monoclinic LaSiBO$_{5}$ [Pc] by HSE -> calculated energy band gap 6.9 eV
trigonal MoBSe [P$\bar{3}$m1] by r²SCAN -> magnetic moment per atom 0.0 Bohr magnetons per atom
SnGeSeS [R3m] by phonons at Γ and the response to a field (r2SCAN+rVV10) -> low-frequency dielectric constant used as input to AMSET 23.5, ħω_po 30 meV
trigonal KLuMg$_{6}$Se$_{2}$S$_{6}$ [P$\bar{3}$m1] by r²SCAN -> magnetic moment per atom 0.0 Bohr magnetons per atom
trigonal MgAl$_{2}$BiSbTe [P3m1] by r2SCAN+rVV10 -> modulus of rigidity 22 GPa, modulus of elasticity in tension 56 GPa
(101)-oriented triclinic Ca$_{4}$LaBiTa$_{2}$O$_{12}$ surface [P1] by r²SCAN -> specific surface energy 1.2 J/m²
orthorhombic Mg-Ga compound Mg$_{2}$Ga [Pnma], compare: elements by GGA-PBEsol -> GGA-PBEsol atomic volume 19.70 Å^3/atom, E$_{f}$ (PBEsol) -0.132 eV/atom [experimental value: Mg2Ga (P-62c): volume 20.15 Å³/atom (diffraction), formation enthalpy -35.1 kJ/mol (referred to solid Mg and solid Ga)]
monoclinic sodium lithium lutetium oxide (Na$_{3}$Li$_{3}$Lu$_{4}$O$_{9}$) [P2$_{1}$/m] by HSE (remark: without LO-TO splitting) -> maximum zone-center phonon frequency (no LO-TO splitting) 768 cm-1
tetragonal silver gallium iodide (AgGaI$_{4}$) [I$\bar{4}$], gap: HSE06, wavelength: 193, period: 100, width: 30, height: 150 by Meep, on r2SCAN with the gap of HSE06 -> wire-grid polarization extinction ratio (PER) at 193 nm 36.5 dB, TM transmittance of the wire grid at 193 nm 28 %
orthorhombic V-Ru-Rh-Ir compound VRuRh$_{3}$Ir [Amm2] by r²SCAN -> modulus of rigidity 176 GPa, modulus of elasticity in tension 440 GPa
monoclinic lithium molybdenum oxide (Li$_{4}$MoO$_{5}$) [C2/c] by r2SCAN+U -> bulk modulus B 98 GPa
cubic Cd$_{7}$SiAs$_{6}$ [P2$_{1}$3] by r2SCAN+rVV10 -> magnetic moment per atom 0.0 Bohr magnetons per atom
monoclinic cesium gallium selenide (CsGa$_{3}$Se$_{5}$) [P2$_{1}$/c] by r2SCAN+rVV10 -> cell volume per atom 29 Å^3/atom
tetragonal tin germanide (Sn$_{3}$Ge) [P$\bar{4}$m2] by r²SCAN -> magnetic moment per atom 0.0 Bohr magnetons per atom
monoclinic cesium tantalum iodide (CsTaI$_{6}$) [C2/c], (101)-oriented surface by r2SCAN+rVV10 -> specific surface energy 0.2 J/m²
tetragonal germanium(IV) sulfide [P$\bar{4}$m2], temperature: 300 by Boltzmann equation in r2SCAN+rVV10 -> r²SCAN+rVV10 κ$_{l}$,avg at T = 300 K 25.5 W/(m K), lattice thermal conductivity along the least conductive direction at 300 K (BTE, r2SCAN) 1.64 W/(m K), highest-to-lowest directional ratio of lattice thermal conductivity κ$_{l}$ at 300 K obtained by solving the BTE with r2SCAN force constants 22.77, mean phonon Γ/ω at 300 K (r2SCAN BTE) 0.80 %, relative coherence contribution to the lattice thermal conductivity at 300 K (BTE, r2SCAN) 1.00 %